SnO, sheet, -0.5% biaxial strain in its plane; HSE06 hybrid DFT; EA 2.71 eV
Y2Co8GaAl in Cmmm, No. 65; PET-OMat-S (machine-learned potential); modulus of rigidity (Hill average) 57.98 GPa; Hill-averaged Young's modulus 149.8 GPa
Ti2CoCu in P4/mmm; GGA-PBE (remark: without LO-TO splitting); highest phonon wavenumber at q = 0 (without LO–TO splitting) 275 1/cm
rock-salt PbSe in Fm-3m, started as Pnma; GFN1-xTB (tight binding); average volume per atom 26.0 A^3/atom [lab value: volume 28.67 Å³/atom (298 K, diffraction)]
Rb4IrAuC4 in P-3m1, No. 164; MACE-MPA-0 (machine-learned potential); elastic constant C44 4.48 GPa
Ga2Al2SbAs3 in R3m, No. 160; GFN1-xTB (tight binding); elastic constant C44 22.34 GPa
TaWTi2Si4 in Pmm2, No. 25, (100) biaxial strain, ε = -2%; GGA-PBE; electronic density of states near the Fermi level (within about 0.2 eV) 0.468 states/eV per atom
PbSnCl4, sheet, +4% uniaxial strain along a shortest lattice vector; GGA-PBE; elastic strain energy 4.033 meV/atom; uniaxial membrane stress (negative in compression) 0.627 N/m
WMoS2Se2 in Cm, No. 8, +3.6% uniaxial deformation along [001]; rVV10 (remark: doubtful); electron band mass 0.69 m₀
W2MoGe3Si3 in Cm, No. 8, (001) biaxial strain, ε = -0.75%; SevenNet-l3i5 (machine-learned potential); elastic strain energy 1.880 meV/atom; mean in-plane stress σ∥ (positive = tensile) -2.780 GPa
TiCuRu2 in R3m; GGA-PBEsol; product of resistivity and electron mean free path along the c direction 12.23 10⁻¹⁶ Ω m²
Cd3SSeTe in Cm, No. 8; mBJ; electron band mass 0.19 m₀
LaLuCO in R3m, No. 160, +3% uniaxial deformation along [0001]; HSEsol (remark: doubtful: the step to a band edge, which was taken from another method's bands, may not hold here); calculated minimum direct energy gap 0.858 eV
EuGaO3 in C2/m, No. 12; GGA-PBEsol; average volume per atom 13.7 A^3/atom
Be2InN2Cl in P-6m2, No. 187; GGA-PBE (remark: without LO-TO splitting); highest phonon wavenumber at q = 0 (without LO–TO splitting) 754 1/cm
AlB3N2As2 in R3m, No. 160; PET-OMat-S (machine-learned potential); elastic constant C11 144.2 GPa; elastic constant C12 261.3 GPa; elastic constant C13 57.98 GPa; elastic constant C33 408.5 GPa; elastic constant C44 104.0 GPa
MnVC2 in P-6m2, No. 187; MACE-MPA-0 (machine-learned potential); E_f -0.06 eV per atom
HfTa2Mo2C5 in C2/m, No. 12; WC; electronic density of states near the Fermi level (within about 0.2 eV) 0.294 states/eV per atom
Cd3Hg3Zn2Se8 in Cmm2, No. 35, +2.4% equibiaxial strain in (001), other strain components zero; Stillinger-Weber (force field); elastic strain energy 11.72 meV/atom; mean in-plane stress σ∥ (positive = tensile) 2.835 GPa
Sc2InN3 in P4/mmm, No. 123, +4.5% uniaxial deformation along [001]; MACE-MPA-0 (machine-learned potential) (remark: without LO-TO splitting); highest phonon wavenumber at q = 0 (without LO–TO splitting) 511 1/cm
WMoSe4 in P-6m2, -1.2% biaxial strain in the (0001) plane; PBE+D3(BJ); εs 14.0
Pb3Si2C3 in P3m1, No. 156; rev-vdW-DF2; E_f 0.53 eV per atom
rock-salt InN in Fm-3m; PET-OMat-S (machine-learned potential); modulus of rigidity (Hill average) 90.39 GPa; Hill-averaged Young's modulus 225.9 GPa; elastic constant C11 232.5 GPa; elastic constant C12 109.2 GPa; elastic constant C44 116.9 GPa; ν_VRH 0.249
WTi2SiO8 in Pm, No. 6; r2SCAN meta-GGA; average distance from the Ti site to its 6 nearest neighbors 1.959 angstrom